DFT results

[r²SCAN+rVV10 shifted to the HSE06 gap] triclinic C14H10N4O6Zn (P-1): refractive index for 589 nm light polarised at an angle of 49° to the a-axis = 1.47, index of refraction at 589 nm for light polarized 37° from the c-axis = 1.80, refractive index for 589 nm light polarised at an angle of 42° to the a-axis = 2.05
[r2SCAN meta-GGA] orthorhombic CuMnNbS4 (Imma): stiffness matrix element C44 = 40.8 GPa, stiffness matrix element C55 = 40.2 GPa, stiffness matrix element C66 = 20.9 GPa
[r²SCAN+rVV10] BiRh2Te2 (P63/mmc): unscreened Drude plasma energy = 4.28 eV, minimum unscreened plasma energy over polarizations = 2.93 eV, lowest plasmon frequency = 18.51 eV, −Re(ε)/Im(ε) at a wavelength of 633 nm = 0.24, solar absorptance α_s (opaque) = 39 %, luminous transmittance of a 10 nm thick film = 24 %
[r2SCAN meta-GGA] trigonal Hf2CoCuGe2 (P3m1): intensity reflection coefficient at 450 nm = 50 %, intensity reflection coefficient at 550 nm = 50 %, intensity reflection coefficient at 633 nm = 51 %, intensity reflection coefficient at 650 nm = 51 %
[HSE06 hybrid DFT] hexagonal Hf2N2S (P6_3/mmc): calculated smallest direct band-gap energy E_g,dir = 2.96 eV, calculated band gap including spin-orbit coupling = 1.76 eV, calculated E_g^dir (with SOC) = 2.94 eV
[r²SCAN+rVV10] rhombohedral Y8PTe4Se3 (R-3m): normalized first moment of the occupied Te 5p projected density of states about E_F = -4.20 eV, selenium 4p occupation number per atom = 4.6, normalized first moment of the occupied Se 4p projected density of states about E_F = -5.30 eV
[r2SCAN meta-GGA] orthorhombic CoNi14Pd (Amm2): shortest Ni–Ni bond length = 2.44 angstrom, closest Co–Ni contact distance = 2.47 angstrom, closest Ni–Pd contact distance = 2.49 angstrom
[r²SCAN+rVV10] tetragonal CsSn2Cl5 (I4/mcm): bulk modulus = 16 GPa
[r2SCAN meta-GGA] tetragonal Ca2RhPt3As4 (P-4m2): unscreened Drude plasma energy = 3.65 eV, minimum unscreened plasma energy over polarizations = 2.89 eV, lowest plasmon frequency = 17.72 eV, −Re(ε)/Im(ε) at a wavelength of 633 nm = 0.55, solar absorptance α_s (opaque) = 44 %, luminous transmittance of a 10 nm thick film = 39 %
[r²SCAN+rVV10 shifted to the HSE06 gap] orthorhombic Rb2LiGaSb2 (Ibam): n(0) = 2.87, ε_∞ = 8.24, real part of the complex refractive index at 589 nm = 3.44, double refraction at long wavelengths = 0.306, refractive-index anisotropy at 589 nm = 0.639, direct absorption onset at α = 1 μm⁻¹ = 1.55 eV
[r2SCAN meta-GGA] monoclinic Cs5PuO6 (C2/m): V/N = 23.5 Å3/atom
[GW (G0W0 from r²SCAN)] delafossite AgCrO2: calculated smallest direct band-gap energy E_g,dir = 2.76 eV, calculated band gap including spin-orbit coupling = 2.47 eV, renormalisation factor Z at the valence-band maximum = 0.70, CBM quasiparticle weight Z = 0.75; vs observed: smallest direct gap 2.9 eV (powder, diffuse reflectance), band gap 1.68 eV
[HSE06 hybrid DFT] trigonal Ag2(PF6)F2 (P-3m1): largest absolute integrated magnetization in any Ag atomic sphere = 0.30 μ_B, largest absolute integrated magnetization in any F atomic sphere = 0.12 μ_B
[r2SCAN meta-GGA] MnPdPtO6 (P-31c): m_e* (∥ ab) = 1.5 m_e, electron effective mass along c = 0.64 m_e
[r²SCAN+rVV10] orthorhombic Ag3NbSe2S2 (Cmm2): effective electron mass in the a direction = 1.3 m_e, electron effective mass along the b axis = 1.4 m_e, electron effective mass along c = 1.5 m_e
[HSE06 hybrid DFT] Sr2Fe2F10·H2O (Cmce): calculated smallest direct band-gap energy E_g,dir = 5.10 eV
[r²SCAN+rVV10] monoclinic LiTl5Br6 (C2/m): avg. Bader charge (Li) = 0.92 e, avg. Bader charge (Tl) = 0.66 e, avg. Bader charge (Br) = -0.70 e
[r²SCAN+rVV10] triclinic C26H28Cl2CuN4O8 (P-1): energy above the ground-state hull = 183 meV/atom, cohesive energy E_c = 4.90 eV atom⁻¹, D_calc = 1.73 g/cm³
[r2SCAN meta-GGA] tetragonal KPaO2S (P4mm): closest Pa–O contact distance = 2.15 angstrom, closest Pa–S contact distance = 2.70 angstrom, closest K–O contact distance = 3.06 angstrom
[r²SCAN+U] orthorhombic K2FeF5 (Pnma): closest Fe–F contact distance = 1.89 angstrom, closest K–F contact distance = 2.61 angstrom
[r²SCAN+U+rVV10] Na5TiCl8 (Cmmm): depth of the other spin channel's band edge below the valence band maximum = 1.61 eV, fully spin-polarised energy range at the bottom of the conduction band = 0.66 eV
[r²SCAN + spin-orbit coupling] cyclotriborazane (B3N3H12): valence-band spin splitting Δ_v = 0.00 meV, linear-in-k valence-band spin-splitting parameter = 0.00 eV Å, conduction band spin-splitting energy = 0.00 meV, spin-splitting coefficient α for conduction electrons = 0.00 eV Å
[r2SCAN meta-GGA] Ag5In2O6 (P-31m): EFG V_zz (In) = 1.43 ×10²¹ V/m², In-site field-gradient asymmetry parameter = 0.00, magnitude of C_Q(In) = 26.7 MHz, maximum indium nuclear quadrupole resonance (NQR) frequency = 4.45 MHz, EFG V_zz (O) = 5.75 ×10²¹ V/m², O-site field-gradient asymmetry parameter = 0.02
[r2SCAN meta-GGA] tetragonal ordered BaAg2Sn0.5Ge1.5 (P-4m2): electronic density of states at the Fermi level N(E_F) = 0.44 per eV per atom